DFT results

Task: estimate the DFT (PBEsol) result for tetragonal Tl-2201.
Answer: V/N 15.7 Å3/atom
As measured, Tl2Ba2CuO6 (Cmce) has a volume of 15.87 Å³/atom (diffraction).

Task: estimate the PBE+D3(BJ) result for V2WMoS8 (space group P3m1, No. 156).
Answer: V/N 16.9 Å3/atom

Task: estimate the CHGNet 0.3.0 (machine-learned potential) result for Nb3ZrCN3 (space group Pm, No. 6).
Answer: V/N 11.4 Å3/atom

Task: estimate the SevenNet-l3i5 (machine-learned potential) result for Ag2NiSn (space group Pmm2, No. 25) ((001)-plane biaxial strain: +4.5%).
Answer: V/N 17.7 Å3/atom